Computed values

Calculations on InI (indium monoiodide) (P63/mmc, hexagonal) with PBEsol yield a volume of 39.5 Å³ per atom. In the lab, InI (Cmcm) shows a volume of 37.35 Å³/atom (diffraction).

With PBE, we obtain for AgAu2 (I4/mcm) a volume of 19.0 Å³ per atom.

With PBEsol, we obtain for rock-salt PbSe (Fm-3m) (+2.25% biaxial strain in the (001) plane) a volume of 29.6 Å³ per atom. Measurements on unstrained PbSe (Fm-3m) find a volume of 28.67 Å³/atom (298 K, diffraction).

Calculations on D022 titanium trialuminide (I4/mmm, tetragonal) with PBE+SOC yield a volume of 15.9 Å³ per atom.

Calculations on beta-NiZn (Pm-3m, cubic) with SevenNet-0 (machine-learned potential) yield a volume of 12.0 Å³ per atom. Experimentally, NiZn (Pm-3m) has a volume of 12.30 Å³/atom (diffraction).

With r2SCAN, we obtain for GaAs (gallium monoarsenide) (uniaxially strained by -0.5% along [110]) a volume of 22.7 Å³ per atom. In experiments on unstrained GaAs (F-43m), the volume is 22.59 Å³/atom (diffraction).

With PET-OMAD-S (machine-learned potential), we obtain for PbSb2O6-type CaSb2O6 (P-31m) a volume of 13.4 Å³ per atom. In the lab, it shows a volume of 13.27 Å³/atom (294 K, diffraction).

Calculations on w-boron nitride with rev-vdW-DF2 yield a volume of 5.9 Å³ per atom. As measured, BN (F-43m) has a volume of 5.91 Å³/atom (diffraction).

With rigid-ion Morse (force field), we obtain for ordered Zr0.75Ti0.25O2 (C222, orthorhombic) a volume of 13.6 Å³ per atom.

With MACE-MPA-0 (machine-learned potential), we obtain for ZrNbC2 (Pmmn, orthorhombic) ((2+2) SL) a volume of 12.2 Å³ per atom.

With PET-MAD-S 1.6+D3(BJ) (machine-learned potential), we obtain for Ga2AlP3 (Imm2) a volume of 20.0 Å³ per atom.

With PET-MAD-S 1.6 (machine-learned potential), we obtain for ordered In0.5Al0.5N (R3m, rhombohedral) (+0.5% biaxial strain parallel to (0001)) a volume of 13.0 Å³ per atom.

Calculations on B2 ZrRu with PBEsol yield a volume of 16.9 Å³ per atom. Measurements on it find a volume of 17.21 Å³/atom (diffraction).

With MEAM (force field), we obtain for TiN (titanium(III) nitride) (pressurized to 3 GPa) a volume of 9.5 Å³ per atom. As measured, TiN (Fm-3m) at ambient pressure has a volume of 9.51 Å³/atom (diffraction).

With optB86b-vdW, we obtain for ScAg2 (I4/mmm) a volume of 18.4 Å³ per atom.

Calculations on Ca2PbN2 (I4/mmm, tetragonal) with PET-OMat-S (machine-learned potential) yield a volume of 18.0 Å³ per atom.

Calculations on Li2CaSiO4 (lithium calcium orthosilicate) (I-42m, tetragonal) with PBE yield a volume of 10.6 Å³ per atom. Experimentally, it has a volume of 10.33 Å³/atom (diffraction).

With PW91, we obtain for zincblende zinc monosulfide (uniaxially strained by -2.4% along [111]) a volume of 19.9 Å³ per atom. As measured, unstrained ZnS (F-43m) has a volume of 19.78 Å³/atom (diffraction).

Calculations on rock-salt ZrC (Fm-3m) (+3% biaxial strain in the (001) plane) with LDA yield a volume of 13.0 Å³ per atom. In experiments on unstrained ZrC (Fm-3m), the volume is 12.98 Å³/atom (298 K, diffraction).

With PBEsol, we obtain for KNa3Br4 (Pm-3m) a volume of 28.7 Å³ per atom.

With PBEsol, we obtain for B19 WIr (+1.5% biaxial strain parallel to (001)) a volume of 15.0 Å³ per atom. In the lab, unstrained WIr (Pmma) shows a volume of 14.78 Å³/atom (diffraction).

Calculations on wurtzite CdSe (P63mc) with PBE+D3 yield a volume of 28.9 Å³ per atom. When it is measured, the volume is 28.05 Å³/atom (diffraction).

With PET-OMat-S (machine-learned potential), we obtain for B19 TiPt (Pmma) a volume of 15.7 Å³ per atom. Experimentally, TiPt (Pm-3m) has a volume of 16.26 Å³/atom (diffraction).

Calculations on cubic mercury(II) telluride (F-43m, cubic) (pressurized to 8 GPa) with PBEsol yield a volume of 30.4 Å³ per atom. When HgTe (F-43m) at ambient pressure is measured, the volume is 33.85 Å³/atom (diffraction).

Calculations on 2H-carborundum (P63mc, hexagonal) (+1% biaxial strain parallel to (0001)) with PBEsol yield a volume of 10.5 Å³ per atom. Measurements on unstrained SiC (P63mc) find a volume of 10.34 Å³/atom (diffraction).

Calculations on B2PN (Cm, monoclinic) with GFN1-xTB (tight binding) yield a volume of 8.9 Å³ per atom.

Calculations on Ba2BeN2 (I4/mmm, tetragonal) with PET-OMat-S (machine-learned potential) yield a volume of 21.0 Å³ per atom.

With PBEsol, we obtain for cristobalite-type boron orthophosphate (+1.5% biaxial strain parallel to (110)) a volume of 10.9 Å³ per atom. In experiments on unstrained BPO4 (I-4), the volume is 10.38 Å³/atom (diffraction).

Calculations on zincblende boron monophosphide (F-43m, cubic) with PBE+D3 yield a volume of 11.6 Å³ per atom. In the lab, it shows a volume of 11.68 Å³/atom (diffraction).

With PBEsol, we obtain for ordered RbI0.5Cl0.5 (P4/mmm, tetragonal) a volume of 42.8 Å³ per atom.

Calculations on AlH3 (aluminum trihydride) (R-3c, rhombohedral) with MACE-MPA-0 (machine-learned potential) yield a volume of 8.9 Å³ per atom. Experiment gives AlH3 (Pnnm) a volume of 9.52 Å³/atom (293 K, diffraction).

Calculations on Ta3W3Al2 (R32, rhombohedral) with PET-OMAD-S (machine-learned potential) yield a volume of 16.1 Å³ per atom.